AgAlTe2 (space group Pmn21, orthorhombic) by SevenNet-0 (machine-learned potential) → volume per atom 31.9 Å³ per atom [measured: AgAlTe2 (I-42d): volume 29.31 Å³/atom (diffraction)]